{"compound": "monoclinic Li2GeSe3", "space_group": "Cc", "method": "PET-OMAD-S (machine-learned potential)", "formation energy [eV atom⁻¹]": -0.76}
{"compound": "PbCd2S3", "space_group": "P3m1", "method": "AM05", "remark": "doubtful: it includes the strain energy of another functional's geometry", "formation energy [eV atom⁻¹]": -0.48}
{"compound": "trigonal Cd6OTe5", "space_group": "P3m1", "method": "MACE-MPA-0 (machine-learned potential)", "formation energy [eV atom⁻¹]": -0.49}
{"compound": "orthorhombic Mn5Co6Cd", "space_group": "Cmmm", "method": "DFT-PBEsol", "formation energy [eV atom⁻¹]": 0.10}
{"compound": "rhombohedral WO2", "space_group": "R3m", "method": "TM", "remark": "doubtful: it includes the strain energy of another functional's geometry", "formation energy [eV atom⁻¹]": -1.92, "experiment": "WO2 (P21/c): formation enthalpy -589.6 kJ/mol (298 K, Kubaschewski thermochemical tables)"}
{"compound": "rhombohedral Pb5SnZnS7", "space_group": "R3m", "method": "DFT-r2SCAN", "formation energy [eV atom⁻¹]": -0.59}
{"compound": "V2Ta2Mo3", "space_group": "C2/m", "method": "PET-MAD-S 1.6 (machine-learned potential)", "formation energy [eV atom⁻¹]": -0.14}
{"compound": "hexagonal GdZnSi", "space_group": "P-6m2", "method": "SCAN+rVV10", "formation energy [eV atom⁻¹]": -0.66}
{"compound": "tetragonal Zn2InAs2", "space_group": "I4/mmm", "method": "PET-OMAD-S (machine-learned potential)", "formation energy [eV atom⁻¹]": -0.01}
{"compound": "VPdGa", "space_group": "P63/mmc", "method": "DFT-PBEsol", "remark": "not the ground state; doubtful", "formation energy [eV atom⁻¹]": -0.35}
{"compound": "tetragonal ZrTaSi", "space_group": "I4/mmm", "method": "DFT (LDA)", "remark": "doubtful: it includes the strain energy of another functional's geometry", "formation energy [eV atom⁻¹]": -0.75}
{"compound": "Ti4Co3IrP4", "space_group": "P-43m", "method": "PET-OMat-S (machine-learned potential)", "formation energy [eV atom⁻¹]": -0.97}